cubic ScCuNa2F6 (Fm-3m); DFT (PBEsol); V/N 14.1 Å³ per atom
orthorhombic Zr2TiPb3O9 (Cmmm), at 6 GPa; PET-OMAD-S (machine-learned potential); V/N 13.1 Å³ per atom
hexagonal Lu (P6_3/mmc); r2SCAN meta-GGA; V/N 29.0 Å³ per atom; vs lab value: volume = 29.69 Å³/atom (diffraction)
Hf2SnGeO8 (Cmmm); r2SCAN meta-GGA; V/N 11.6 Å³ per atom
tetragonal Ti2SrBaO6 (P4/mmm); DFT (PBE); V/N 12.8 Å³ per atom
hexagonal ZnTi4SiC2 (P-6m2); DFT (PBEsol); V/N 13.0 Å³ per atom
rhombohedral GaFe3O6 (R3), +0.5% biaxial strain in the (0001) plane; MACE-MPA-0 (machine-learned potential); V/N 10.7 Å³ per atom
orthorhombic InScYN3 (Imm2); PET-OMat-S+D3(BJ) (machine-learned potential); V/N 12.8 Å³ per atom
rhombohedral GaAlIn2O6 (R3), -1% biaxial strain in the (0001) plane; revPBE; V/N 11.2 Å³ per atom
hexagonal YBe2N2Cl (P-6m2), -1.6% biaxial strain in the (0001) plane; DFT (PBE); V/N 11.5 Å³ per atom
3C-SiC, -0.5% uniaxial strain along [001]; non-SCC DFTB (tight binding); V/N 10.5 Å³ per atom; vs lab value: unstrained SiC (F-43m): volume = 10.35 Å³/atom (diffraction)
orthorhombic Li3SbO4 (Pmn2_1); MACE-MPA-0 (machine-learned potential); V/N 12.1 Å³ per atom; vs lab value: Li3SbO4 (P2/c): volume = 9.49 Å³/atom (293 K, diffraction)
Hg5Se4Te (I-4m2); DFT (PBE); V/N 31.9 Å³ per atom
orthorhombic TiZrSi4 (F222); SCAN; V/N 15.3 Å³ per atom
HgBe3S2Se2 (Pmm2), +2% biaxial strain in the (010) plane; DFT-LDA; V/N 17.9 Å³ per atom
orthorhombic SnHf3O8 (Amm2), +3.6% biaxial strain in the (001) plane; PET-MAD-S 1.6+D3(BJ) (machine-learned potential); V/N 11.8 Å³ per atom
monoclinic AlGaAg2O4 (C2/m), at 10 GPa; PET-OMAD-S+D3(BJ) (machine-learned potential); V/N 10.0 Å³ per atom
rhombohedral Zn3Mg2S4Se (R3m), +3% uniaxial strain along [11-20]; PET-OMat-S (machine-learned potential); V/N 22.3 Å³ per atom
trigonal Hg5CdS3Te3 (P3m1); DFT-LDA; V/N 29.0 Å³ per atom
MgFeZn8O10 (P1); PBE+U; V/N 12.5 Å³ per atom
monoclinic Pd2Co5 (C2/m), +1.5% biaxial strain in the (100) plane; MACE-MPA-0 (machine-learned potential); V/N 12.6 Å³ per atom
tetragonal Al3Pd3Sc2 (P-4m2), +1.5% biaxial strain in the (001) plane; r2SCAN meta-GGA; V/N 16.6 Å³ per atom
orthorhombic SnSi2O6 (C222), -1.5% biaxial strain in the (100) plane; rigid-ion Morse (force field); V/N 16.6 Å³ per atom
orthorhombic Mo3WN2 (Imm2); DFT-LDA; V/N 11.7 Å³ per atom
Zn3P2 (Ia-3); PET-OMat-S (machine-learned potential); V/N 18.8 Å³ per atom; vs lab value: Zn3P2 (P42/nmc): volume = 18.59 Å³/atom (diffraction)
Se (C2/m), at 4 GPa; DFT (PBEsol); V/N 20.7 Å³ per atom; vs lab value: Se (P21/c) at ambient pressure: volume = 29.81 Å³/atom (299 K, diffraction)
YbTe (Fm-3m); DFT (PBEsol); V/N 30.2 Å³ per atom; vs lab value: volume = 32.31 Å³/atom (diffraction)
orthorhombic AgCoSi2 (Pmn2_1); DFT (PBE); V/N 14.3 Å³ per atom
Na3LiCl3I (R3m), +1% biaxial strain in the (0001) plane; DFT-LDA; V/N 22.0 Å³ per atom
trigonal Ni2CoSi6 (P-3m1); DFT (PBEsol); V/N 12.7 Å³ per atom
trigonal Sn6C5Ge (P3m1), at 8 GPa; PBE+D3; V/N 17.0 Å³ per atom
trigonal AlIn3As4 (P3m1); PET-OMAD-S (machine-learned potential); V/N 26.9 Å³ per atom